Calculated properties

| Compound | Symmetry | System | Method | Result | measured |
|---|---|---|---|---|---|
| tetragonal tungsten disilicide | I4/mmm, No. 139 | biaxially strained by -3.6% in the (001) plane | DFT-PBEsol | lattice constant a 3.089 Å; lattice constant c 7.941 Å; density 10.52 g/cm³; mean distance to the nearest neighbour 2.553 Å; shortest distance from W to its first shell of neighbours 2.553 Å; longest distance from W to its first shell of neighbours 2.649 Å | unstrained WSi2 (I4/mmm): density 9.86 g/cm³; unstrained WSi2 (MoSi2 type, I4/mmm): a = 3.212, c = 7.835 Å |
| HfMoTiN3 | Imm2, No. 44 | biaxially strained by +3% in the (001) plane | DFT-PBE | lattice constant a 3.174 Å; lattice constant b 4.501 Å; lattice constant c 9.156 Å; density 9.251 g/cm³; mean distance to the nearest neighbour 2.172 Å; shortest distance from Mo to its first shell of neighbours 2.186 Å | - |
| stannite-type CFTSe | - | biaxially strained by +0.5% in the (001) plane | DFT-PBEsol | lattice constant a 5.693 Å; lattice constant c 11.00 Å; density 5.752 g/cm³; mean distance to the nearest neighbour 2.403 Å; shortest distance from Se to its first shell of neighbours 2.362 Å; longest distance from Se to its first shell of neighbours 2.644 Å | unstrained Cu2FeSnSe4 (tetragonal, I-42m): a = 5.705 Å, density 5.63 g/cm³ (calculated from X-ray cell) |
| Sc2InGaN4 | P2_1/m, No. 11 | biaxially strained by -2.4% in the (001) plane | DFT-PBEsol | lattice constant a 5.319 Å; lattice constant b 3.077 Å; lattice constant c 10.58 Å; density 6.412 g/cm³; mean distance to the nearest neighbour 2.167 Å; shortest distance from In to its first shell of neighbours 2.247 Å | - |
| CdSiSeTe2 | R3m, No. 160 | biaxially strained by -2.4% in the (0001) plane | rVV10 | lattice constant a 3.804 Å; lattice constant c 31.61 Å; density 5.968 g/cm³; mean distance to the nearest neighbour 2.798 Å; shortest distance from Se to its first shell of neighbours 2.724 Å; longest distance from Se to its first shell of neighbours 2.916 Å | - |
| GaAl4P5 | I-4m2, No. 119 | biaxially strained by -0.5% in the (001) plane | DFT-PBE | lattice constant a 3.877 Å; lattice constant c 27.62 Å; density 2.660 g/cm³; mean distance to the nearest neighbour 2.379 Å; shortest distance from Al to its first shell of neighbours 2.376 Å; longest distance from Al to its first shell of neighbours 2.380 Å | - |
| Ba5In4S7Te4 | Imm2 | +1% biaxial strain in the (001) plane | DFT-PBEsol | lattice constant a 4.401 Å; lattice constant b 39.09 Å; lattice constant c 7.233 Å; density 5.019 g/cm³; mean distance to the nearest neighbour 2.703 Å; shortest distance from In to its first shell of neighbours 2.433 Å | Ba5In4S7Te4 (Imm2): a = 4.376, b = 39.11, c = 7.345 Å (293 K, diffraction, on the paper's own axes) |
| ZrSnS2Se2 | Pm, No. 6 | biaxially strained by +3.6% in the (100) plane | PBE+D3(BJ) | lattice constant a 5.691 Å; lattice constant b 3.811 Å; lattice constant c 6.810 Å; density 4.859 g/cm³; mean distance to the nearest neighbour 2.605 Å; shortest distance from Se to its first shell of neighbours 2.682 Å | - |
| monoclinic tungsten trioxide | P2_1/c, No. 14 | at 4 gigapascals | DFT-PBE | lattice constant a 7.471 Å; lattice constant b 7.522 Å; lattice constant c 7.532 Å; density 7.281 g/cm³; mean distance to the nearest neighbour 1.812 Å; shortest distance from O to its first shell of neighbours 1.796 Å | WO3 (monoclinic, P21/c): a = 7.297, b = 7.528, c = 7.68 Å (powder, P21/n setting, XRD Rietveld refinement, on the paper's own axes); WO3 (monoclinic, P21/c) at ambient pressure: density 7.2 g/cm³ |
| Hf3Nb5N8 | Fmm2, No. 42 | biaxially strained by +1.5% in the (001) plane | DFT-PBEsol | lattice constant a 6.102 Å; lattice constant b 11.14 Å; lattice constant c 10.32 Å; density 10.52 g/cm³; mean distance to the nearest neighbour 2.205 Å; shortest distance from N to its first shell of neighbours 2.190 Å | - |
| β-Si3N4 | P63/m | started as P63/m | DFT-PBE | lattice constant a 7.661 Å; lattice constant c 2.925 Å; density 3.134 g/cm³; mean distance to the nearest neighbour 1.744 Å; shortest distance from Si to another atom 1.742 Å | a = 7.608, c = 2.911 Å (β), density 3.1 g/cm³ (β, ceramic, hot-pressed) |
| AlInO3 | R3c, No. 161 | - | DFT-PBEsol | lattice constant a 5.150 Å; lattice constant c 13.34 Å; density 6.172 g/cm³; mean distance to the nearest neighbour 1.935 Å | - |
| Sc2LuAlO6 | P-6m2, No. 187 | [0001] axis strained uniaxially by -3% | DFT-PBEsol | lattice constant a 3.450 Å; lattice constant c 11.38 Å; density 5.488 g/cm³; mean distance to the nearest neighbour 1.995 Å; shortest distance from Al to its first shell of neighbours 1.771 Å; longest distance from Al to its first shell of neighbours 1.992 Å | - |
| Ca4Co3F14 | P-62m, No. 189 | - | PBE+U | lattice constant a 6.410 Å; lattice constant c 7.311 Å | - |
| TiSi5C6 | P3m1, No. 156 | - | DFT-PBE | lattice constant a 3.124 Å; lattice constant c 15.52 Å; density 3.296 g/cm³; mean distance to the nearest neighbour 1.908 Å | - |
| RuCo6Ni | Pm, No. 6 | [001] axis strained uniaxially by -2.25% | DFT-PBEsol | lattice constant a 4.337 Å; lattice constant b 2.487 Å; lattice constant c 8.024 Å; density 9.986 g/cm³; mean distance to the nearest neighbour 2.408 Å; shortest distance from Co to its first shell of neighbours 2.382 Å | - |
| Ba2SrTi3O9 | Cmmm, No. 65 | [100] axis strained uniaxially by +1.2% | DFT-r2SCAN | lattice constant a 5.686 Å; lattice constant b 16.80 Å; lattice constant c 3.955 Å; density 5.711 g/cm³; mean distance to the nearest neighbour 2.145 Å; shortest distance from Ti to its first shell of neighbours 1.978 Å | - |
| Mn2CoNi | Fm-3m, No. 225 | at 6 gigapascals | DFT-PBEsol | lattice constant a 5.656 Å; density 8.352 g/cm³; mean distance to the nearest neighbour 2.449 Å; mean distance from the Mn site to its 8 nearest neighbours 2.449 Å | - |
| SnGe3O8 | C2/m, No. 12 | biaxially strained by +1% in the (001) plane | DFT-PBE | lattice constant a 9.192 Å; lattice constant b 6.063 Å; lattice constant c 4.533 Å; density 6.108 g/cm³; mean distance to the nearest neighbour 1.934 Å; shortest distance from O to its first shell of neighbours 1.907 Å | - |
| La4N2O3 | P-6m2, No. 187 | at 1.5 gigapascals | DFT-PBE | lattice constant a 7.290 Å; lattice constant c 3.549 Å; density 6.423 g/cm³; mean distance to the nearest neighbour 2.441 Å; shortest distance from N to its first shell of neighbours 2.698 Å; longest distance from N to its first shell of neighbours 2.808 Å | - |
| Si3C2Ge | Cmc2_1, No. 36 | at 8 gigapascals | DFT-PBEsol | lattice constant a 2.986 Å; lattice constant b 19.92 Å; lattice constant c 5.004 Å; density 4.036 g/cm³; mean distance to the nearest neighbour 1.949 Å; shortest distance from C to its first shell of neighbours 1.845 Å | - |
| SbNbSe4 | - | ultrathin sheet | DFT-PBE | lattice constant a 3.730 Å; lattice constant b 6.818 Å; mean distance to the nearest neighbour 2.637 Å; height between the outermost atoms 3.139 Å | - |
| Ti2PdZn | P4/mmm | +1% biaxial strain in the (001) plane | DFT-PBEsol | lattice constant a 3.231 Å; lattice constant c 5.812 Å; density 7.322 g/cm³; mean distance to the nearest neighbour 2.704 Å; shortest distance from Zn to its first shell of neighbours 2.700 Å; longest distance from Zn to its first shell of neighbours 3.231 Å | - |
| TbCo2Ni3 | Cmmm, No. 65 | biaxially strained by -1% in the (100) plane | DFT-PBEsol | lattice constant a 4.736 Å; lattice constant b 8.359 Å; lattice constant c 3.881 Å; density 9.791 g/cm³; mean distance to the nearest neighbour 2.439 Å; shortest distance from Tb to its first shell of neighbours 2.755 Å | - |
| Co3Ni | P2/m, No. 10 | [001] axis strained uniaxially by +1.5% | DFT-PBEsol | lattice constant a 4.246 Å; lattice constant b 2.442 Å; lattice constant c 8.048 Å; density 9.372 g/cm³; mean distance to the nearest neighbour 2.440 Å; shortest distance from Ni to its first shell of neighbours 2.442 Å | - |
| WNb2 | P-3m1 | +0.5% biaxial strain in the (0001) plane | DFT-PBE | lattice constant a 4.624 Å; lattice constant c 2.809 Å; density 11.80 g/cm³; mean distance to the nearest neighbour 2.809 Å; shortest distance from Nb to its first shell of neighbours 2.809 Å; longest distance from Nb to its first shell of neighbours 2.830 Å | - |
| TaNb3Co8 | R3m, No. 160 | biaxially strained by -3% in the (0001) plane | DFT-PBEsol | lattice constant a 4.558 Å; lattice constant c 23.55 Å; density 10.95 g/cm³; mean distance to the nearest neighbour 2.425 Å; shortest distance from Nb to its first shell of neighbours 2.679 Å; longest distance from Nb to its first shell of neighbours 2.895 Å | - |
| ThIr2Si2 | P4/nmm, No. 129 | biaxially strained by +1.5% in the (001) plane | DFT-r2SCAN | lattice constant a 4.240 Å; lattice constant c 9.789 Å; density 12.70 g/cm³; mean distance to the nearest neighbour 2.581 Å; shortest distance from Si to its first shell of neighbours 2.405 Å; longest distance from Si to its first shell of neighbours 2.474 Å | - |
| nickel (Ni) | Fm-3m, No. 225 | - | DFT-PBE | lattice constant a 3.516 Å; density 8.965 g/cm³; mean distance to the nearest neighbour 2.487 Å | a = 3.52 Å, density 8.9 g/cm³ (cubic, 293 K) |
| Sn2GeSe3 | P-3m1 | -2.25% biaxial strain in the (0001) plane | DFT-PBE | lattice constant a 4.096 Å; lattice constant c 10.51 Å; density 5.950 g/cm³; mean distance to the nearest neighbour 2.920 Å; shortest distance from Ge to its first shell of neighbours 2.847 Å; longest distance from Ge to its first shell of neighbours 2.847 Å | - |
| SrBaDySbO6 | F-43m, No. 216 | - | DFT-PBE | lattice constant a 8.465 Å; density 6.627 g/cm³; mean distance to the nearest neighbour 2.227 Å | - |
| Cd2PI | R3m, No. 160 | biaxially strained by -1% in the (0001) plane | PBE+D3(BJ) | lattice constant a 4.326 Å; lattice constant c 22.72 Å; density 5.178 g/cm³; mean distance to the nearest neighbour 2.596 Å; shortest distance from Cd to its first shell of neighbours 2.451 Å; longest distance from Cd to its first shell of neighbours 2.502 Å | - |